ZrTiGe2Si2 (C2) was studied in PET-MAD-S 1.6 (machine-learned potential), where its shear modulus (VRH average) equals 76.60 GPa, its Young's modulus (Voigt–Reuss–Hill average) equals 186.4 GPa, its ν_VRH equals 0.216, its aggregate compressional wave velocity VP equals 6.043 km/s, its vt (polycrystal) equals 3.635 km/s and its elastic Debye temperature θD equals 472.5 K.
Within SevenNet-l3i5 (machine-learned potential), InGa3P2Sb2 (Fmm2) is found to have a shear modulus (VRH average) of 28.09 GPa, a Young's modulus (Voigt–Reuss–Hill average) of 71.87 GPa, a maximum phonon frequency at Γ (simulation cell) of 305.5 cm⁻¹ and an alloy formation enthalpy from the P-4m2 parent compounds Ga2PSb and In2PSb of -6.252 meV/atom.
Within MACE-MPA-0 (machine-learned potential), Hf4AlNbC6 (C2) is found to have a shear modulus (VRH average) of 157.7 GPa, a Young's modulus (Voigt–Reuss–Hill average) of 391.9 GPa, a maximum phonon frequency at Γ (simulation cell) of 688.2 cm⁻¹, an alloy formation enthalpy from the C2/m parent compounds Hf5NbC6 and Al5NbC6 of 54.24 meV/atom, a ν_VRH of 0.242 and an aggregate compressional wave velocity VP of 6.682 km/s.
cubic boron arsenide (F-43m) was studied in r2SCAN meta-GGA, where its shear modulus (VRH average) equals 136.8 GPa, its Young's modulus (Voigt–Reuss–Hill average) equals 310.8 GPa, its elastic tensor component C11 equals 290.2 GPa, its elastic tensor component C12 equals 68.08 GPa, its elastic tensor component C44 equals 157.3 GPa and its ν_VRH equals 0.136. In experiments on it, the shear modulus is 128 GPa (cubic), the Young's modulus is 388 GPa (cubic, single crystal), the C11 is 285 GPa (cubic, single crystal, 298 K), the C12 is 79.5 GPa (cubic, single crystal, 298 K), the C44 is 173 GPa (single crystal, 295 K, picosecond interferometry) and the Poisson's ratio is 0.22 (cubic).
Al5BN6 (P-62m) was studied in rVV10, where its shear modulus (VRH average) equals 47.24 GPa and its Young's modulus (Voigt–Reuss–Hill average) equals 121.3 GPa.
Within PET-MAD-S 1.6 (machine-learned potential), AuAlGa (F-43m) is found to have a shear modulus (VRH average) of 27.60 GPa, a Young's modulus (Voigt–Reuss–Hill average) of 75.71 GPa, an elastic tensor component C11 of 119.3 GPa, an elastic tensor component C12 of 87.60 GPa, an elastic tensor component C44 of 40.00 GPa and a ν_VRH of 0.371.
Ti4CN3 (C2/m) was studied in SevenNet-0 (machine-learned potential), where its shear modulus (VRH average) equals 153.8 GPa, its Young's modulus (Voigt–Reuss–Hill average) equals 389.8 GPa, its ν_VRH equals 0.268, its aggregate compressional wave velocity VP equals 9.617 km/s, its vt (polycrystal) equals 5.417 km/s and its elastic Debye temperature θD equals 840.6 K.
Within MACE-MPA-0 (machine-learned potential), Sc5Al2N7 (C2/m) is found to have a shear modulus (VRH average) of 145.1 GPa, a Young's modulus (Voigt–Reuss–Hill average) of 356.4 GPa and a ν_VRH of 0.228.
Within PBE+D3, Mg3ZnS4 (Pm-3m) is found to have a shear modulus (VRH average) of 56.99 GPa, a Young's modulus (Voigt–Reuss–Hill average) of 138.0 GPa, an elastic tensor component C11 of 153.7 GPa, an elastic tensor component C12 of 42.40 GPa and an elastic tensor component C44 of 57.88 GPa.
Within PET-OMAD-S (machine-learned potential), CsRbSnBr6 (F-43m) is found to have a shear modulus (VRH average) of 6.35 GPa, a Young's modulus (Voigt–Reuss–Hill average) of 16.07 GPa, an elastic tensor component C11 of 17.45 GPa, an elastic tensor component C12 of 8.41 GPa, an elastic tensor component C44 of 7.97 GPa and a maximum phonon frequency at Γ (simulation cell) of 208.4 cm⁻¹.
AuCuSn2 (Imm2) was studied in PET-OMat-S (machine-learned potential), where its shear modulus (VRH average) equals 27.41 GPa and its Young's modulus (Voigt–Reuss–Hill average) equals 73.34 GPa.
In3PAs2 (Imm2) was studied in SevenNet-0 (machine-learned potential), where its shear modulus (VRH average) equals 19.56 GPa, its Young's modulus (Voigt–Reuss–Hill average) equals 51.45 GPa, its ν_VRH equals 0.315, its HV (empirical estimate) equals 2.954 GPa, its aggregate compressional wave velocity VP equals 3.757 km/s and its vt (polycrystal) equals 1.953 km/s.
FePd3 (Pmmm) was studied in MEAM (force field), where its shear modulus (VRH average) equals 45.57 GPa and its Young's modulus (Voigt–Reuss–Hill average) equals 125.6 GPa.
Within Stillinger-Weber (force field), Hg5SSe4 (R3m) is found to have a shear modulus (VRH average) of 19.75 GPa, a Young's modulus (Voigt–Reuss–Hill average) of 52.87 GPa, an elastic tensor component C11 of 83.66 GPa, an elastic tensor component C12 of 41.85 GPa, an elastic tensor component C13 of 38.59 GPa and an elastic tensor component C33 of 86.34 GPa.
Within SevenNet-l3i5 (machine-learned potential), InAlO3 (Cm) is found to have a shear modulus (VRH average) of 52.67 GPa, a Young's modulus (Voigt–Reuss–Hill average) of 133.6 GPa, a maximum phonon frequency at Γ (simulation cell) of 722.5 cm⁻¹, a ν_VRH of 0.269, an aggregate compressional wave velocity VP of 5.526 km/s and a vt (polycrystal) of 3.108 km/s.
Within PET-OMAD-S (machine-learned potential), In8TeSeS6 (Cm) (remark: doubtful: it relaxed to a cell whose proportions differ from the given one's by over 8%) is found to have a shear modulus (VRH average) of 17.24 GPa, a Young's modulus (Voigt–Reuss–Hill average) of 43.22 GPa, a maximum phonon frequency at Γ (simulation cell) of 300.1 cm⁻¹, an alloy formation enthalpy from the Pm parent compounds In4SeS3 and In4TeS3 of 2.011 meV/atom, a ν_VRH of 0.254 and an aggregate compressional wave velocity VP of 3.069 km/s.
CuAu-ordered AlGaN2 was studied in DFT (PBEsol), where its shear modulus (VRH average) equals 112.1 GPa, its Young's modulus (Voigt–Reuss–Hill average) equals 282.3 GPa, its alloy formation enthalpy from the F-43m parent compounds GaN and AlN equals 1.487 meV/atom, its ν_VRH equals 0.259, its aggregate compressional wave velocity VP equals 8.525 km/s and its vt (polycrystal) equals 4.861 km/s.
Within PET-MAD-S 1.6+D3(BJ) (machine-learned potential), Al6As2PSb3 (Cm) is found to have a shear modulus (VRH average) of 32.50 GPa, a Young's modulus (Voigt–Reuss–Hill average) of 82.86 GPa, a maximum phonon frequency at Γ (simulation cell) of 400.1 cm⁻¹ and an alloy formation enthalpy from the R3m parent compounds Al2AsSb and Al2PSb of -0.727 meV/atom.
Within PET-MAD-S 1.6 (machine-learned potential), In2Al4Ga2As5N3 (Pm) is found to have a shear modulus (VRH average) of 47.23 GPa, a Young's modulus (Voigt–Reuss–Hill average) of 120.5 GPa, a maximum phonon frequency at Γ (simulation cell) of 696.1 cm⁻¹, an alloy formation enthalpy from the Pm parent compounds In2Ga6As5N3 and In2Al6As5N3 of 28.28 meV/atom, a ν_VRH of 0.276 and a HV (empirical estimate) of 7.132 GPa.
Sn (tin) (I4/mmm) was studied in DFT (PBEsol), where its shear modulus (VRH average) equals 12.96 GPa, its Young's modulus (Voigt–Reuss–Hill average) equals 34.36 GPa, its elastic tensor component C11 equals 45.75 GPa, its elastic tensor component C12 equals 23.25 GPa, its elastic tensor component C13 equals 25.20 GPa and its elastic tensor component C33 equals 59.28 GPa. In experiments on Sn (I41/amd), the shear modulus is 19 GPa (single crystal). In experiments on Sn (body-centred tetragonal, I41/amd), the Young's modulus is 55 GPa.
NiCu2Au (P2/m) was studied in PET-OMat-S (machine-learned potential), where its shear modulus (VRH average) equals 48.59 GPa, its Young's modulus (Voigt–Reuss–Hill average) equals 131.9 GPa, its maximum phonon frequency at Γ (simulation cell) equals 249.0 cm⁻¹, its alloy formation enthalpy from the R-3m parent compounds NiCu3 and NiAu3 equals 13.90 meV/atom, its ν_VRH equals 0.357 and its aggregate compressional wave velocity VP equals 4.258 km/s.
Within PBE+D3(BJ), GeSSe (P3m1) is found to have a shear modulus (VRH average) of 23.95 GPa, a Young's modulus (Voigt–Reuss–Hill average) of 60.04 GPa, an elastic tensor component C11 of 134.4 GPa, an elastic tensor component C12 of 42.69 GPa, an elastic tensor component C13 of 15.42 GPa and an elastic tensor component C33 of 35.25 GPa.
CaMgCl4 (C2/m) was studied in PBE+D4, where its shear modulus (VRH average) equals 12.16 GPa, its Young's modulus (Voigt–Reuss–Hill average) equals 30.77 GPa and its ν_VRH equals 0.265.
InN (indium nitride) (F-43m) was studied in DFT (PBE), where its shear modulus (VRH average) equals 51.70 GPa, its Young's modulus (Voigt–Reuss–Hill average) equals 135.8 GPa, its elastic tensor component C11 equals 159.2 GPa, its elastic tensor component C12 equals 102.6 GPa, its elastic tensor component C44 equals 77.33 GPa and its ν_VRH equals 0.314.